How well do first-principles methods describe KLiSi2O5 (P21)?

### Volume
| source | value | notes |
|---|---|---|
| DFT-r2SCAN | 13.07 Å³/atom | calculated |
| DFT-PBEsol | 13.4 Å³/atom | calculated |
| r²SCAN+rVV10 | 12.79 Å³/atom | calculated |
| DFT-HSE06 | 13.35 Å³/atom | calculated |
| DFT-PBE | 13.73 Å³/atom | calculated |
| expt. | 12.99 Å³/atom | 150 K, diffraction |